DFT-LDA gives 1T-TiTe2 (P-3m1) (+1.2% [1-100] uniaxial strain) an atomic volume of 25.5 Å³ per atom. In experiments on unstrained TiTe2 (P-3m1), the volume is 26.76 Å³/atom (diffraction). DFT (PBE) gives ordered Zr0.25Hf0.5Ti0.25S2 (C222) an atomic volume of 23.2 Å³ per atom.